trigonal Ca₃Cu₂Hg₂P₄ (#164) was studied in PET-OMAD-S (machine-learned potential), where its volume equals 19.6 A^3/atom.

cubic PuRh₃ (#221) (biaxial ε_∥ = +2%, (110) plane) was studied in PET-OMat-S (machine-learned potential), where its volume equals 16.8 A^3/atom. Experiment gives unstrained PuRh3 (Pm-3m) a volume of 16.51 Å³/atom (diffraction).

Within PBEsol, Ge2Bi2Te5 (P1) (P1 order with 56% unlike pairs) is found to have a volume of 31.3 A^3/atom.

Within r2SCAN, orthorhombic Al₂CdPd₃Y₃ (#38) is found to have a volume of 20.5 A^3/atom.

Within MACE-MPA-0 (machine-learned potential), monoclinic LuO₈ScTa₂ (#3) (biaxial ε_∥ = +0.75%, (100) plane) is found to have a volume of 12.4 A^3/atom.

cubic GaSc₃ (#221) was studied in r2SCAN, where its volume equals 21.0 A^3/atom.

orthorhombic Cu₃S₄Sb (#38) (Imm2 ordering) was studied in PBEsol (remark: doubtful: a label or description may not fit the structure that was computed), where its volume equals 18.3 A^3/atom. In the lab, Cu3S4Sb (I-42m) shows a volume of 19.49 Å³/atom (diffraction).

Within HSE06, tetragonal Al₂HgTe₄ (#111) is found to have a volume of 32.7 A^3/atom.

monoclinic BiKSTe (#11) was studied in PBEsol, where its volume equals 31.0 A^3/atom.

Within r2SCAN, cubic FeRuTaTl (#216) is found to have a volume of 15.4 A^3/atom.

Within HSE06, monoclinic ClHOSr (#12) is found to have a volume of 19.1 A^3/atom.

Pb2CdS3 (I4/mmm) (+1.5% biaxial strain in the (110) plane) was studied in r2SCAN, where its volume equals 25.6 A^3/atom.